Simulation summary

HgBa2CuO4 (P4/mmm) by LDA -> unit-cell edge length a 3.802 angstrom, unit cell dimension c 9.417 angstrom, density ρ 7.352 g/cm^3, mean nearest-neighbour distance 2.112 angstrom, shortest O–X distance (X in the first shell) 1.901 angstrom [lab value: a = 3.86, c = 9.5 Å (Hg-1201)]
orthorhombic HInO2 (Pmn21, no. 31), -2.4% biaxial strain in the (001) plane by PBE -> unit-cell edge length a 3.257 angstrom, unit cell dimension b 4.531 angstrom, unit cell dimension c 5.479 angstrom, density ρ 6.072 g/cm^3, mean nearest-neighbour distance 1.432 angstrom, shortest H–X distance (X in the first shell) 1.055 angstrom [lab value: HInO2 (Pmn21): a = 3.27, b = 4.56, c = 5.26 Å (diffraction, on the paper's own axes); unstrained HInO2 (Pmn21): density 6.25 g/cm³ (X-ray density)]